With GGA-PBE, we obtain for Li4GaBSb2 (R-3m, No. 166) (pressure: 3 GPa) a cell volume per atom of 16 Å³/atom.
With PET-MAD-S 1.6 (machine-learned potential), we obtain for V5CN4 (R-3m) a cell volume per atom of 9 Å³/atom.
Calculations on CdSnS3 (R3m, No. 160) (uniaxial strain ∥ [1-100]: -3%) with PBE+D3(BJ) yield a cell volume per atom of 21 Å³/atom.
Calculations on ordered Si0.625Ge0.375 (P-43m, No. 215) (under biaxial strain of -1% in the (110) plane) with Tersoff (force field) yield a cell volume per atom of 21 Å³/atom.
Calculations on Pt3Sb (I4/mmm, No. 139) with GGA-PBE yield a cell volume per atom of 17 Å³/atom.
With DFT-LDA, we obtain for YAgSTe (Pmm2, No. 25) (under biaxial strain of +2% in the (001) plane) a cell volume per atom of 24 Å³/atom.
With PBE+D3(BJ), we obtain for 2H-WSe2 (P63/mmc) (-2% biaxial strain in the (0001) plane) a cell volume per atom of 19 Å³/atom. Experiment gives unstrained WSe2 (P63/mmc) a volume of 20.26 Å³/atom (diffraction).
With DFT-LDA, we obtain for CoAuCu2Sn4 (P3m1, No. 156) (pressure: 3 GPa) a cell volume per atom of 18 Å³/atom.
With r²SCAN, we obtain for ordered Hg0.5Zn0.5O (P3m1, No. 156) a cell volume per atom of 14 Å³/atom.
Calculations on Fe5Ni3 (C222, No. 21) (under biaxial strain of +1% in the (001) plane) with EAM (force field) (remark: doubtful: it relaxed to a cell whose proportions differ from the given one's by over 8%) yield a cell volume per atom of 11 Å³/atom.
With GGA-PBE, we obtain for Cd3HgS2Se2 (Cm, No. 8) a cell volume per atom of 28 Å³/atom.
Calculations on ZrNbCN (P4mm, No. 99) (under biaxial strain of +3% in the (001) plane) with PET-OMAD-S (machine-learned potential) yield a cell volume per atom of 12 Å³/atom.